Calculated properties

Ti2MoNi (P4/mmm, tetragonal) | r2SCAN+rVV10 | calculated energy band gap 0.00 eV
Ba3SeTe2 (P-3m1, trigonal) | DD-PBE0 | calculated energy band gap 2.56 eV
SrPbCdO2Br2 (Cm, monoclinic), on the lattice of BaPbCdO2Br2 | r2SCAN+rVV10 | calculated energy band gap 3.20 eV
CdZnSSe (P-4m2, tetragonal) | CAM-B3LYP | calculated energy band gap 4.69 eV [measured: Cd0.5Zn0.5S0.5Se0.5 (wurtzite, P63mc): band gap = 2.45 eV (film, 300 K, optical transmission)]